r²SCAN gives La2Pt8Cu2Al3Ga in Pm a volume of 17 Å³ per atom.

PET-OMat-S (machine-learned potential) gives Ga₂In₂S₅Se in C2, #5 a volume of 21 Å³ per atom.

HSE predicts that Pt3ZnPb2 in Cmcm has a volume of 20 Å³ per atom.

r²SCAN predicts that NbTi₅ in Amm2, #38 has a volume of 17 Å³ per atom.

GGA-PBEsol predicts that Ti3Ir in Fm-3m has a volume of 15 Å³ per atom. As measured, Ti3Ir (Pm-3n) has a volume of 15.64 Å³/atom (diffraction).

GGA-PBEsol gives Ag₆CuPd in Fmmm, #69 (remark: doubtful: it relaxed to a cell whose proportions differ from the given one's by over 8%) a volume of 16 Å³ per atom.

SG4 predicts that Pb₃GeTe₁₂ in I4/mmm, #139 has a volume of 31 Å³ per atom.

MACE-MPA-0 (machine-learned potential) predicts that Ti₂HfN₃ in C2/m, #12 has a volume of 10 Å³ per atom.

GGA-PBEsol predicts that CaZnGe in P63/mmc has a volume of 21 Å³ per atom.

MACE-MPA-0+D3(BJ) (machine-learned potential) predicts that BiSF in Pnma has a volume of 18 Å³ per atom.

r²SCAN predicts that Al₄Cu₂W₃ in C2/m, #12 has a volume of 14 Å³ per atom.

SevenNet-0 (machine-learned potential) predicts that SnGe₅ in P2₁/m, #11 has a volume of 26 Å³ per atom.

rVV10 predicts that CrAgO₃F in C2/m, #12 has a volume of 15 Å³ per atom.

HSE predicts that Zn₄MgSe₄Te in Imm2, #44 has a volume of 25 Å³ per atom.

rev-vdW-DF2 predicts that Fe2STe in P4mm has a volume of 19 Å³ per atom.

GGA-PBEsol predicts that InZnScMg in F4̄3m, #216 has a volume of 19 Å³ per atom.

SevenNet-0 (machine-learned potential) predicts that In₄Sc₄Lu₃YO₂ in Amm2, #38 has a volume of 23 Å³ per atom.

GGA-PBEsol gives AlPt₅ in C2/m, #12 a volume of 15 Å³ per atom.

r2SCAN+rVV10 predicts that Sn₂CaSe₃ in C2/m, #12 has a volume of 27 Å³ per atom.

GGA-PBEsol gives Au3Cu3Ga in P63/m a volume of 15 Å³ per atom.

GGA-PBEsol gives PtNi3 in I4/mmm a volume of 12 Å³ per atom.

r²SCAN gives Zn₃MgSe₂Te₂ in Cmm2, #35 a volume of 26 Å³ per atom.

r²SCAN gives Zn₃Pd₂PtZr₃ in P6̄2m, #189 a volume of 17 Å³ per atom.

GGA-PBEsol gives ordered Cd₀.₆Zn₀.₄Te in I4̄m2, #119 a volume of 32 Å³ per atom.

OFR2 predicts that Mg2YAg in Imm2 has a volume of 22 Å³ per atom.

r²SCAN gives Sr2Zn4SnSi3 in P-4m2 a volume of 20 Å³ per atom.

MACE-MPA-0 (machine-learned potential) predicts that AgPt₃O₆ in Cmmm, #65 has a volume of 12 Å³ per atom.

MACE-MPA-0 (machine-learned potential) predicts that ZnAu₂Mn in Fm3̄m, #225 has a volume of 16 Å³ per atom.

r²SCAN predicts that InMg₂AsN₄ in Pmn2₁, #31 has a volume of 13 Å³ per atom.

GGA-PBEsol gives GaAlRb₂Se₃S in P1, #1 a volume of 30 Å³ per atom.

GGA-PBEsol predicts that BeK₂Rb₂As₂ in R3̄m, #166 has a volume of 36 Å³ per atom.

GFN1-xTB (tight binding) predicts that Sn3SiGe in Imma has a volume of 29 Å³ per atom.